crystal & symmetry & case & theory & remark & result & observed \\
\hline
Dy-Rh-Bi compound DyRhBi & P$\bar{6}$2m, hexagonal & - & r²SCAN+rVV10 & - & Wulff shape elongation 1; flatness of the minimum-surface-energy crystal shape 1.09; Wulff area ratio A$_{hkl}$/A$_{total}$ for the dominant form 69 %; average surface energy γ$_{avg}$ of the Wulff particle 1.13 J m-2; 5 nm particle formation energy -0.671 eV atom⁻¹; Wulff crystal sphericity 0.94 & - \\
ordered Ge$_{0.125}$Si$_{0.875}$ & P$\bar{4}$3m, cubic & - & r²SCAN & no self-trapped carrier was found & self-trapped hole (STH) binding energy 0.00 eV & - \\
calcium nickel germanide CaNi$_2$Ge$_2$ & I4/mmm, tetragonal & - & r²SCAN & - & formation energy from the elements -0.6 eV atom⁻¹ & - \\
SiSe & I41/amd & - & HSE06 & - & formation energy from the elements -0.3 eV atom⁻¹ & - \\
silver aluminum fluoride Ag$_4$AlF$_7$ & C2/m, monoclinic & - & r²SCAN+rVV10 & - & formation energy from the elements -2.1 eV atom⁻¹ & - \\
rubidium lutetium oxide RbLuO$_2$ & R$\bar{3}$m, rhombohedral & - & PBEsol ΔSCF, scaled to measurement & - & estimated lowest 4f→5d absorption energy of Ce³⁺ 2.24 eV & - \\
silver bismuth palladium selenide Ag$_{18}$Bi$_5$PdSe$_{18}$ & P1, triclinic & - & r²SCAN+rVV10 & - & crystal density 7.69 g/cm³; signed distance to the hull of all other phases (positive above) 62 meV atom⁻¹; cohesive energy E$_c$ 3.10 eV atom⁻¹; DOS at E$_F$ 0.19 per eV per atom & - \\
La4Co3O9 & Pnma & - & r²SCAN & - & K$_0$ 134 GPa & - \\
actinium nitride Ac$_3$N$_2$ & Fddd, orthorhombic & - & r²SCAN+D4 & - & magnetic moment per atom 0.2 μB/atom & - \\
Ge$_7$O$_{40}$SiSn$_{24}$ & P1, triclinic & - & r²SCANh & - & formation energy from the elements -1.5 eV atom⁻¹ & - \\
Y-Co-Hg compound Y$_6$Co$_2$Hg & Immm, orthorhombic & (010)-oriented surface & r²SCAN & perhaps lowered by a distortion & surface energy 1.1 J m-2 & - \\
ZrCl3 & C2/m & - & r²SCAN+rVV10 & - & modulus of rigidity 11 GPa; elastic modulus 28 GPa & - \\
Na2HfCl6 & R-3 & - & HSE06+D3 & - & calculated energy gap 5.5 eV & - \\
iridium vanadium oxide IrV$_3$O$_9$ & C2/c, monoclinic & (100)-oriented surface & r²SCAN+U & - & E$_{ads}$ (H$_2$O, metal/metalloid ion site) -1.23 eV; E$_{ads}$ (NH$_3$, metal/metalloid ion site) -1.29 eV; ΔΔE_ads(H$_2$O − NH$_3$) at a metal/metalloid ion site 0.06 eV & - \\
wolframite-type MnMoO$_4$ & - & - & r²SCAN+rVV10 & - & formation energy from the elements -2.2 eV atom⁻¹ & MnMoO4 (C2/m): formation enthalpy -284.8 kcal/mol, or -2.058 eV/atom (298 K, solution calorimetry) \\
ordered Cs$_{0.75}$K$_{0.25}$ & P6$_3$/mmc, hexagonal & (10$\bar{1}$3)-oriented surface & r²SCAN+rVV10 & - & surface energy 0.1 J m-2 & - \\
Sr2P2Se6 & P21/c & - & HSE06 & - & p-type Fermi surface complexity factor calculated with the HSE06 hybrid functional 1.2; minimum effective mass of holes over all directions at the HSE06 level 1.49 m_e; largest principal hole effective mass (HSE06) 3.24 m_e; minimum same-k energy spacing between the topmost valence band and the next near the valence band maximum in HSE06 0.00 eV; assured hole Fermi surface complexity factor (HSE06) 1.0; assured hole density-of-states effective mass (HSE06) 1.81 m_e & - \\
cesium zinc bromide Cs$_3$ZnBr$_5$ & I4/mcm, tetragonal & start: r²SCAN & G0W0@r²SCAN & - & min. E$_g$^dir (G0W0, r2SCAN start) 6.64 eV; direct QP gap minus fundamental QP gap (G_0W_0 from r2SCAN) 0.00 eV & - \\
Cu$_3$O$_4$Si & I$\bar{4}$2m, tetragonal & (112)-oriented surface & r²SCAN+U & may be polar & surface energy 0.8 J m-2 & - \\
Br$_{16}$Cl$_8$Mo$_7$Se & Cm, monoclinic & - & r²SCAN+U+rVV10 & - & largest local moment 2.13 μ_B; magnetization 0.00 T; energy gain of the FM state over the most stable alternative spin configuration -110 meV per magnetic atom & - \\
La-Zn-Sn compound La$_2$Zn$_5$Sn & Amm2, orthorhombic & - & r²SCAN+rVV10 & - & modulus of rigidity 42 GPa; elastic modulus 105 GPa & - \\
lutetium nickel manganese oxide Lu$_2$NiMnO$_6$ & P2$_1$/c, monoclinic & - & r²SCAN+U & - & modulus of rigidity 96 GPa; elastic modulus 248 GPa & - \\
BiInO3 & Pna21 & - & DD-r²SCANH with spin-orbit coupling & - & DD-r²SCANH E$_g$(min. direct) − E$_g$(fundamental) 0.10 eV & - \\
Ba-Pt-Ga compound BaPt$_2$Ga$_2$ & P2$_1$/c, monoclinic & - & r²SCAN & - & cell volume per atom 23 Å³/atom & - \\